Ga4ZnCdO8 (F-43m) by GFN1-xTB (tight binding) → volume 11.9 Å³ per atom
Fe2CdSiO6 (P-3m1) by DFT-PBEsol → volume 10.6 Å³ per atom
tetragonal ZrO2, ε_biax = -1.5% in the (001) plane by SevenNet-l3i5 (machine-learned potential) → volume 11.5 Å³ per atom [observed: unstrained ZrO2 (P42/nmc): volume = 11.13 Å³/atom (diffraction)]
ScLiSTe (Pmm2), ε_biax = -3% in the (001) plane by PET-OMat-S (machine-learned potential) → volume 22.0 Å³ per atom